Calculated properties

Compound  Symmetry  Case  Theory  Result  lab value
triclinic C12H24N2S2  P-1  at 1.5 gigapascals  HSE06+D3(BJ)  average electron effective mass 2.78 m_e  -
Sr2MgReO6  I4/m  -  DFT (PBEsol)  volume per atom 12.2 Å³/atom  Sr2MgReO6 (I4/mmm): volume 12.30 Å³/atom (diffraction)